At the r2SCAN+rVV10 level, Li2MgBr4 (space group Cmmm) shows a shear modulus of 16 GPa and a Young's modulus E of 40 GPa. According to r2SCAN meta-GGA, B4Ta3 (space group Immm, no. 71) has a shear modulus of 225 GPa and a Young's modulus E of 544 GPa. At the r2SCAN meta-GGA level, PdTc2Zr3 (space group P4/mmm, no. 123) shows a shear modulus of 69 GPa and a Young's modulus E of 182 GPa. At the r2SCAN meta-GGA level, O3PbRb2 (space group Cmc21, no. 36) shows a shear modulus of 18 GPa and a Young's modulus E of 46 GPa. According to r2SCAN meta-GGA, L12 AlTi3 has a shear modulus of 68 GPa and a Young's modulus E of 169 GPa. Experiment gives AlTi3 (P63/mmc) a shear modulus of 59 GPa. Experiment gives AlTi3 (α2, P63/mmc) a Young's modulus of 145 GPa. According to r2SCAN meta-GGA, LiNi9O10 (space group P-1) has a shear modulus of 99 GPa and a Young's modulus E of 255 GPa. At the r2SCAN+rVV10 level, CdIn2Se4 (space group I-42m, no. 121) shows a shear modulus of 16 GPa and a Young's modulus E of 42 GPa. At the r2SCAN+rVV10 level, BiInS2 (space group Pmc21, no. 26) shows a shear modulus of 16 GPa and a Young's modulus E of 42 GPa.